Calculated properties

According to PBE+D3(BJ), KCs₅Te₂H₂ in I4/mmm has a hole effective mass mh* harmonically averaged over directions of 0.592 mₑ, an arithmetic mean of the Voigt and Reuss shear moduli of 10.21 GPa, a Young's modulus E in the Hill approximation of 24.31 GPa, a maximum zone-centre vibrational frequency of the computational cell of 776.4 1/cm, a Voigt-Reuss-Hill Poisson ratio ν_VRH of 0.191 and a longitudinal wave speed cL in a polycrystal of 2.563 km s⁻¹. At the PBEsol level, rock-salt SnSe in Fm-3m shows a V/N of 26 Å³/atom. When it is measured, the volume is 27.27 Å³/atom (diffraction). At the PBEsol level, the point defect Alᵢ⁰ in Al₂GaIn₂P₅ in Cm (cell size N_atoms = 30) shows a maximum host-atom displacement of 0.199 Å. At the r²SCAN level, the point defect Mo_Ti⁰ (site 3 of 3) in MoTi₃Si₄ in Pmmm (32-atom supercell, -1.5% in-plane biaxial strain, (010)-oriented in the ordered crystal's frame, pure-element reservoirs) shows an energy of formation of 1.3 eV.